First-principles data

BaP2N4 (Imm2)
functional: r2SCAN meta-GGA
crystallographic density Dx: 4.58 g/cc
energy relative to competing phases: 39 meV/atom
cohesive energy: 5.00 eV/atom

Eu2HfO4Cl2 (I4/mmm)
functional: r2SCAN meta-GGA
heat of formation: -3.1 eV/atom

YPtAl2 (Cmcm)
functional: r2SCAN meta-GGA
net magnetization: 0.0 μ_B/atom

half-Heusler LiCaP (F-43m)
functional: HSE06 hybrid DFT
computed direct band gap: 2.92 eV

Mn2Pt2Al (I4/mmm)
functional: r2SCAN meta-GGA
crystallographic density Dx: 12.00 g/cc
cohesive energy: 5.02 eV/atom
density of states at the Fermi level: 0.325 per eV per atom

LiAuS (Cmme)
functional: HSE06+D3
atomic volume: 18 Å³/atom
measured: LiAuS (Fddd): volume 18.69 Å³/atom (153 K, diffraction)

HfRu2Be3 (P6/mmm)
functional: DFT (PBE)
heat of formation: -0.3 eV/atom

TaMo4Sn4 (I4/m)
functional: r2SCAN meta-GGA
bulk modulus B0: 132 GPa